formula, symmetry, method, remark, result, expt.
InAsSe, No. 62, GW (G0W0 from r2SCAN), -, theoretical band gap 1.44 eV, -
La4Ag3Si, No. 123, r²SCAN, -, λ at the reflectance dip 670 nm; dip reflectivity R_dip 49 %, -
K5TaO5, No. 15, r²SCAN, -, 3p-projected electron count per K site in the occupied bands 6.0; K 3p-band center vs. VBM (occupied states) -12.72 eV; 5d-projected electron count per Ta site in the occupied bands 2.5; Ta 5d-band center vs. VBM (occupied states) -2.67 eV; 2p-projected electron count per O site in the occupied bands 5.1; O 2p-band center vs. VBM (occupied states) -1.38 eV, -
FeB-type LaCu, -, r²SCAN, "metallic, and in good metals electrons carry most of the heat", Wiedemann–Franz electronic thermal conductivity at 300 K 8.5 W/(m·K); B/G ratio 3.84; longitudinal sound velocity 3.23 km s⁻¹; shear-wave speed cs 1.42 km s⁻¹; mean acoustic wave velocity 1.60 km s⁻¹; Debye temperature 164 K; glass limit of κ_lat 0.40 W/(m·K), -
LaRh4Se8, No. 166, r²SCAN, -, 400–700 nm absorption cross section per volume of a sphere in water in the small-particle limit 12 μm²/μm³; 700–1350 nm absorption cross section per volume of a sphere in water in the small-particle limit 2.2 μm²/μm³, -
MnSnO4, No. 109, r2SCAN+U, -, theoretical band gap 1.26 eV, -
K2OsBr6, C2/m, r2SCAN+rVV10, -, valence-band separation Ev1 − Ev2 within the VBM spin channel 0.44 eV, -
CsTlIrF6, P312, r2SCAN shifted to the HSE06 gap, -, no(589 nm) 1.35; c-axis refractive index at 589 nm 1.56, -
Cs2LiCuCl4, No. 70, r2SCAN+rVV10, -, hole eff. mass (c direction) 5.6 m0; a-axis hole effective mass 11 m0; mh* (∥ b) 18 m0, -
LiBaF3, Pm-3m, HSE06, -, theoretical minimum vertical gap between the valence and conduction bands 8.75 eV; theoretical band gap in the presence of spin-orbit coupling 8.71 eV, "optical gap 10.08 eV (single crystal, VUV absorption edge), band gap 9.8 eV"
Na5MoO4N, Cmcm, r2SCAN + SOC, -, SOC-induced valence-band spin splitting 0.00 meV; spin-splitting parameter α of the valence band 0.00 eV Å; energy separation of the spin-split conduction bands 0.00 meV; CB spin-splitting coefficient α 0.00 eV Å, -
CaRu2Ge2, No. 70, r²SCAN, -, imaginary dielectric function ε2 (interband only) at 0.5 eV 29; imaginary dielectric function ε2 (interband only) at 0.75 eV 23; imaginary dielectric function ε2 (interband only) at 1 eV 22; imaginary dielectric function ε2 (interband only) at 1.25 eV 22; imaginary dielectric function ε2 (interband only) at 1.5 eV 15; imaginary dielectric function ε2 (interband only) at 2 eV 13, -
CsH2Te, No. 63, r2SCAN+rVV10, -, ε′(633 nm) 4.1; imaginary permittivity ε″ at 633 nm 0.34, -
Sr2MnSbO6, No. 87, r2SCAN+U, -, absolute local spin moment on Mn including SOC 3.34 μ_B; total spin magnetic moment with spin-orbit coupling 4.00 μB per formula unit, -
Ba2Zn3Ga2, No. 12, r²SCAN, -, ρλ along the worst axis 66.7 ×10⁻¹⁶ Ω m²; spin polarization P of the electric current 3 %, -
La2Au3InGa4, No. 115, r²SCAN, -, La 5d projected DOS at the Fermi level (states/eV per La atom) 0.63; La 4f projected DOS at the Fermi level (states/eV per La atom) 0.098; Au 5d projected DOS at the Fermi level (states/eV per Au atom) 0.087; In 5s projected DOS at the Fermi level (states/eV per In atom) 0.038; In 5p projected DOS at the Fermi level (states/eV per In atom) 0.18; Ga 4s projected DOS at the Fermi level (states/eV per Ga atom) 0.040, -
Sc2HfRh, No. 63, r²SCAN, -, Sc 3d projected DOS at the Fermi level (states/eV per Sc atom) 0.80; Hf 5d projected DOS at the Fermi level (states/eV per Hf atom) 0.93; Rh 4d projected DOS at the Fermi level (states/eV per Rh atom) 0.27, -
Ba6AsTe2Cl3, C2/m, r2SCAN+rVV10, -, D(EF) 0.36 per eV per atom, -
AgNpZrS4, No. 74, HSE06, -, theoretical band gap 0.49 eV, -
SrNi5P2, No. 71, r²SCAN, -, μ0M 0.045 T; Fermi-level spin polarization -13 %, -
Sc2Mn4Ga3C3, C2/c, r²SCAN, -, average atomic basin volume of scandium from Bader analysis 10.3 Å^3; average atomic basin volume of manganese from Bader analysis 10.3 Å^3; average atomic basin volume of gallium from Bader analysis 18.1 Å^3; average atomic basin volume of carbon from Bader analysis 11.0 Å^3, -
Bi2NiAlO6, No. 146, r2SCAN+U, -, 15 component of the elastic stiffness tensor in Voigt notation -3.5 GPa, -
CsTi2Br7, No. 11, r2SCAN+U+rVV10 shifted to the HSE06 gap, -, theoretical E_onset − Eg 0.02 eV; lowest photon energy with direct absorption coefficient α_dir ≥ 10 μm⁻¹ 3.81 eV; direct contribution to the absorption coefficient at 589 nm 0.00 per μm; theoretical maximum power conversion efficiency of a 0.5 μm thick solar cell from direct absorption 5.4 %, -
YMg5Pd, No. 63, r²SCAN, -, hyperbolic window width 0.00 eV; avg. Im ε_inter for λ from 800 to 2500 nm 62, -